rhombohedral Bi2RuFeO6 [R3, no. 146] was studied in MACE-MPA-0 (machine-learned potential) (remark: not the ground state), where its elastic constant C44 equals 45.59 GPa.
Mn3AlC [Pm-3m] was studied in revPBE, where its lowest optical phonon at the zone centre (negative if imaginary) equals 210.2 cm⁻¹.
chalcopyrite AgGaS2 was studied in PET-OMat-S (machine-learned potential), where its volume equals 22.1 Å³/atom. When it is measured, the volume is 21.15 Å³/atom (diffraction).
Within PBE+D3(BJ), In6TeSe2S3 [Cm] (-2.4% uniaxial strain along [100]) is found to have an electron effective mass of 0.10 m_e.
Within PBE+U, tetragonal EuFe9Ga2 [I41/amd, no. 141] is found to have a magnetic moment of 1.13 μB/atom.
Within PET-OMat-S (machine-learned potential), half-Heusler LiMgP [F-43m] (+1% uniaxial strain along [110]) is found to have a volume of 18.2 Å³/atom.
Within rSCAN, trigonal Cu2PbSnS5 [P3m1, no. 156] is found to have a density of states within about 0.2 eV of the Fermi level of 0.682 states/eV per atom.
Within PBEsol, monoclinic ZnV2O6 [C2/m, no. 12] (remark: doubtful: this method may have relaxed the cell to another structure than the given one) is found to have a calculated band gap of 2.32 eV. In the lab, ZnV2O6 (C2) shows an optical gap of 2.09 eV (from a Tauc plot for an indirect gap, at an unstated temperature, by diffuse reflectance, on a powder).
Within GFN1-xTB (tight binding), wurtzite InAs (remark: without LO-TO splitting) is found to have a highest zone-center phonon of 232 cm-1. In experiments on InAs (P63mc), the highest zone-centre phonon is 217.2 cm⁻¹ (nanostructure, 78 K, Raman scattering).
Within PBEsol, hexagonal AgMg4As3 [P-6m2, no. 187] is found to have a density of states within about 0.2 eV of the Fermi level of 0.258 states/eV per atom.
Within LAK, orthorhombic BaCaNI [Pmm2, no. 25] (at 4 GPa) is found to have a calculated band gap of 0.18 eV.
cubic Hg3NF3 [Pm-3m, no. 221] was studied in PBEsol, where its volume equals 15.7 Å³/atom.